| Crystal | Space group | measured | Method | Result |
|---|---|---|---|---|
| wurtzite ZnO | P63mc | electronic permittivity = 3.75 (wurtzite) | r2SCAN meta-GGA | electronic permittivity by r2SCAN 4.35 |
| tetragonal BeGeN₂ | P4̄m2 | BeGeN2 (Pmc21): band gap = 4.9 eV (powder, diffuse reflectance) | HSE06 hybrid DFT | theoretical least direct gap 4.36 eV |
| monoclinic AgMgF₅ | P2₁/m | - | an independent-particle absorption spectrum (r2SCAN, shifted to HSE06's gap) | birefringence at 589 nm 0.467; refractive index at 589 nm 1.71; theoretical height of the onset of absorption above the band gap 0.06 eV |
| Tl2S | P63/mmc | Tl2S (R3): volume = 28.71 Å³/atom (diffraction) | r2SCAN+rVV10 | volume 30.5 Å³/atom |
| cubic PuPt₄Ge₁₂ | Im3̄ | - | r2SCAN meta-GGA | volume 18.9 Å³/atom |
| hexagonal Ba₆InN₂ | P6̄m2 | - | r2SCAN meta-GGA | volume 40.8 Å³/atom |
| tetragonal K₂MgBr₄ | I4/mmm | - | r2SCAN+rVV10 | magnetic moment 0.00 μB/atom |
| triclinic Zn₂PO₄ | P1̄ | - | r2SCAN meta-GGA | formation energy -1.93 eV/atom |
| triclinic CsBrCl₄ | P1̄ | - | r2SCAN meta-GGA | density 2.94 g/cm³; energy above competing phases 0 meV/atom; cohesive energy 2.08 eV/atom |
| Nb2Si | I4/mcm | - | linear response in PBEsol | electron-phonon coupling λ 0.37 |
| tetragonal ThNBr | P4/nmm | - | HSE06 hybrid DFT | theoretical band gap 3.62 eV |
| monoclinic Sr₅Au₄ | P2₁/c | - | r2SCAN meta-GGA | least plasma energy over polarisations 2.29 eV; share of sunlight that a flat surface absorbs 37 %; plasmonic quality −ε1/ε2 at 633 nm 1.06; reflectance at 633 nm 69 %; transmittance of daylight through a film 10 nm thick 51 %; contrast of the reflectance between polarisations at 633 nm 5 points |
| cubic ScRu₂In | Fm3̄m | - | PBEsol with the coupling to phonons | Sommerfeld coefficient γ 24.02 mJ/(mol K²) |
| tetragonal Hg₂(CN)Cl | P4mm | - | r2SCAN, of the electrons alone, at long wavelengths | birefringence 0.197; refractive index 1.981 |
| trigonal SbTeCl | P3m1 | - | r2SCAN+rVV10 with independent particles and r2SCAN+rVV10's gap | electronic permittivity by independent particles 11.04; spread of the onset of absorption between polarisations 0.30 eV |
| Li3WO3N | Pc | - | HSE06 hybrid DFT | theoretical least direct gap 4.21 eV; theoretical band gap with spin-orbit coupling 4.02 eV |
| tetragonal Cs₂CaHfO₄ | I4̄ | - | r2SCAN meta-GGA | density 5.06 g/cm³; energy above competing phases 74 meV/atom; cohesive energy 5.40 eV/atom |
| hexagonal Ta₂AuC | P6₃/mmc | - | r2SCAN meta-GGA | formation energy -0.49 eV/atom |
| orthorhombic ordered Sn₀.₅Si₀.₅O₂ | Cmmm | - | r2SCAN meta-GGA | volume 9.8 Å³/atom |
| BaAuSnSb | Cmcm | - | r2SCAN+rVV10 | formation energy -0.75 eV/atom |
| K2Ce(BO3)2 | R-3m | - | r2SCAN, averaged at 300 K | mean hole mass 2.28 mₑ |
| cubic CaInSn₃Sb₃ | Pm3̄m | - | r2SCAN+rVV10, from the optical spectrum | plasma energy of the free electrons 5.89 eV |
| cubic Y₄PdTl₁₂ | Im3̄m | - | r2SCAN meta-GGA | volume 26.0 Å³/atom |
| orthorhombic KAuS | Pmma | - | r2SCAN meta-GGA | density 5.32 g/cm³; energy above competing phases 41 meV/atom; cohesive energy 3.25 eV/atom |